Computed values

PBE0 run on WMgSr2O6 (I4/m) finished: calculated E_g^dir = 5.128 eV [experiment: optical gap 3.6 eV (at room temperature, from the onset of optical absorption)]
r2SCAN+D3(BJ) run on Cu3PAs (Pmm2) (remark: doubtful: it includes the strain energy of another functional's geometry) finished: E_f = 0.07 eV atom⁻¹
GGA-PBE run on Nb2PbLi2O7 (I4/mmm) finished: V/N = 12.2 Å^3/atom
GGA-PBE run on Cu7TlO4 (P2/m) finished: E_f = -0.39 eV atom⁻¹
GGA-PBE run on LuTaO4 (P-4m2), at 5 GPa finished: V/N = 11.2 Å^3/atom [experiment: LuTaO4 (P2/c) at ambient pressure: volume 11.92 Å³/atom (diffraction)]
GGA-PBEsol run on L12 Ni3Fe (remark: without LO-TO splitting) finished: top zone-centre optical mode = 288 cm⁻¹
WC run on Ba2SrSn3O9 (P-3m1) (remark: doubtful: it includes the strain energy of another functional's geometry) finished: E_f = -2.31 eV atom⁻¹
HSE06@PBE run on AlInO3 (P63/mmc) finished: calculated band gap = 4.00 eV
PBE+D3(BJ) run on stannite-type ZnCu2GeTe4, +1% biaxial strain in the (100) plane finished: V/N = 27.5 Å^3/atom
rigid-ion Morse (force field) run on ordered Sn0.5Si0.5O2 (P2), +1% biaxial strain in the (001) plane finished: strain-induced change in total energy = 0.292 meV/atom, average in-plane normal stress (+ tensile, − compressive) = 0.283 GPa
GGA-PBE run on MgCl2 (P42/mnm), -2% biaxial strain in the (001) plane finished: total (electronic + ionic) dielectric constant = 7.8
PET-OMat-S (machine-learned potential) run on BiSnCuAu (P3m1) finished: C44 = 18.23 GPa, Poisson's ratio (Hill) = 0.398, aggregate compressional wave velocity V_P = 2.911 km s⁻¹, polycrystalline transverse sound velocity = 1.201 km s⁻¹, Θ_D (elastic) = 142.4 K